DFT results

compound, symmetry, functional, longitudinal wave velocity vl [km/s], transverse speed of sound [km/s], Debye temperature (ΘD) [K], experiment
Ni2ZrSn, Fm-3m, LAK, 5.06, 2.44, 318, "Debye temperature = 318 K (calorimetric, low-temperature specific heat)"
Heusler Pd2HfAl, Fm-3m, RPBE, 4.08, 1.35, 178, "Debye temperature = 177 K (cubic Heusler, calorimetric, heat capacity)"
CoSb3, Im-3, r2SCAN, 4.87, 2.95, 339, "longitudinal speed of sound = 4.59 km/s (skutterudite, 298 K, 99.5% dense), transverse speed of sound = 2788 m/s, or 2.788 km/s (skutterudite, 298 K), Debye temperature = 307 K (skutterudite)"
columbium (Nb), -, PBEsol, 5.01, 1.78, 223, "longitudinal speed of sound = 5068 m/s (293 K), transverse speed of sound = 2100 m/s (bcc), Debye temperature = 275 K (compiled low-temperature limit)"